First-principles data

PBE+D3(BJ) gives InN in F-43m a volume of 16 Å³ per atom. In the lab, InN (P63mc) shows a volume of 15.39 Å³/atom (diffraction). revPBE predicts that Ti3Ni3SiGe2 in P-62m has a volume of 14 Å³ per atom.